Computed values

Task: estimate the LDA result for Co4Mn3Fe [Im-3m].
Answer: volume 10.7 Å³ per atom

Task: estimate the SevenNet-0 (machine-learned potential) result for rhombohedral sodium azide.
Answer: shear modulus (Hill average) 12.08 GPa, Young's modulus (Hill average) 31.59 GPa, elastic constant C11 36.17 GPa, elastic constant C12 12.07 GPa, elastic constant C13 19.88 GPa and elastic constant C33 102.1 GPa

Q: What does r2SCAN give for Ga1 La1 Pd1 Si1 [R3m]?
A: The resistivity times mean free path, ρλ (in the basal plane) is 13.90 10⁻¹⁶ Ω m² and the resistivity times mean free path, ρλ (along c) is 26.38 10⁻¹⁶ Ω m².

Q: What does DSH give for Ba2 Ge1 Se4 [Ama2]?
A: The calculated band gap is 3.46 eV.

Q: What does PBEsol give for Mg1 Mo2 Se4 [Fd-3m] (remark: not the ground state)?
A: The net magnetic moment is 0.76 μB per atom.

Task: estimate the PET-OMat-S (machine-learned potential) result for Sn5GeSi3C3 [P31m].
Answer: volume 21.1 Å³ per atom

Task: estimate the r2SCAN result for BaSr3Pd [Pm-3m] (remark: doubtful).
Answer: density of states within about 0.2 eV of the Fermi level 0.847 states/eV per atom

Q: What does r²SCAN+D3(BJ) give for Se7 Te1 Zr4 [P3m1]?
A: The formation energy is -1.51 eV per atom.

Task: estimate the r2SCAN result for N3 W1 Y1 [Pmc21].
Answer: static dielectric constant 23.0

Task: estimate the optB86b-vdW result for Al1 In1 Mg5 [P4/mmm] (remark: doubtful: the k-mesh, or the interpolation on it, may be too coarse).
Answer: density of states within about 0.2 eV of the Fermi level 0.356 states/eV per atom

Q: What does HSE06 give for Al2 Cu1 Ni1 Pt2 [R3m]?
A: The lowest optical phonon at the zone centre (negative if imaginary) is 70.73 cm⁻¹.

Q: What does HSE06 give for YLu3Zr2P6 [Amm2] (-1.5% biaxial strain in the (010) plane)?
A: The calculated band gap is 0.00 eV.

Task: estimate the PBEsol result for Hf2 O8 Pb1 Si1 [Cmm2].
Answer: formation energy -2.64 eV per atom

Q: What does LDA give for Br4 In1 K3 [I4/mmm]?
A: The bulk modulus is 22 GPa.

Task: estimate the r2SCAN result for Au2SiS3 [Cmc21].
Answer: static dielectric constant 6.8

Q: What does HSE06 give for wurtzite BP [P63mc] (+2.25% biaxial strain in the (11-20) plane)?
A: The lowest optical phonon at the zone centre (negative if imaginary) is 226.3 cm⁻¹.

Task: estimate the r²SCAN+rVV10 result for Mn2Fe2HfZrSi4 [C222] (+5.4% shear strain between [010] and [001]).
Answer: net magnetic moment 0.97 μB per atom

Task: estimate the PET-OMat-S (machine-learned potential) result for Ag1 Cu3 Ru2 [Amm2] (at 1.5 GPa).
Answer: volume 13.6 Å³ per atom

Q: What does OFR2 give for In1 Mg1 Sc1 Zn1 [Pmmm]?
A: The volume is 19.5 Å³ per atom.

Task: estimate the HISS result for Ce1 O4 Sn1 [P4/mmm] (1 + 1 superlattice).
Answer: calculated band gap 2.76 eV

Task: estimate the PBEsol result for Mg2ZnCdPt2O8 [Imm2] (+1% uniaxial strain along [010]).
Answer: volume 11.6 Å³ per atom

Q: What does r²SCAN+D3(BJ) give for CaScZn4 [Pmmm] (+2% biaxial strain in the (001) plane)?
A: The density of states within about 0.2 eV of the Fermi level is 0.529 states/eV per atom, the energy relative to the unstrained cell is 6.183 meV/atom and the mean in-plane stress, positive in tension is 2.601 GPa.

Task: estimate the r2SCAN result for I6 Mg1 Rh1 Tl1 [P312].
Answer: mean electron effective mass 0.84 electron masses

Q: What does r²SCAN+D3(BJ) give for C2 Cu1 N2 Se2 [P-1] (remark: without LO-TO splitting)?
A: The highest zone-center phonon frequency is 2173 cm⁻¹.

Task: estimate the HSE06 result for Ta3Ge5As [C2].
Answer: formation energy -0.27 eV per atom

Q: What does LDA give for Co2 Nb1 Zn1 [Fm-3m] (+2.4% biaxial strain in the (001) plane, other dimensions held)?
A: The density of states within about 0.2 eV of the Fermi level is 0.986 states/eV per atom, the mean Fermi velocity is 2.091 10⁵ m/s, the spin polarisation near the Fermi level is 9.81 % and the largest spin moment on one atom is 0.159 μB.

Task: estimate the PBEsol result for PdAgZnIn [F-43m].
Answer: density of states within about 0.2 eV of the Fermi level 0.279 states/eV per atom, mean Fermi velocity 12.46 10⁵ m/s, shear modulus (Hill average) 20.62 GPa, Young's modulus (Hill average) 58.67 GPa, elastic constant C11 131.9 GPa and elastic constant C12 122.7 GPa

Task: estimate the r2SCAN result for RhPS [P213].
Answer: highest zone-centre vibration of the computed cell 468.9 cm⁻¹

Q: What does HSE06 give for SrHfO3 [Imma] (on the lattice of SrPtO3)?
A: The calculated smallest direct gap is 5.729 eV.
In the lab, SrHfO3 (Pnma) shows a band gap of 6.1 eV (film, spectroscopic ellipsometry).

Q: What does optB88-vdW give for Hf1 Pt1 Se2 Te2 [Pm]?
A: The formation energy is -0.74 eV per atom.

Q: What does r²SCAN+rVV10 give for Sr3PbO4 [Amm2]?
A: The calculated band gap is 2.21 eV.

Q: What does HSE06 give for CdSiPBi [I212121]?
A: The volume is 26.6 Å³ per atom.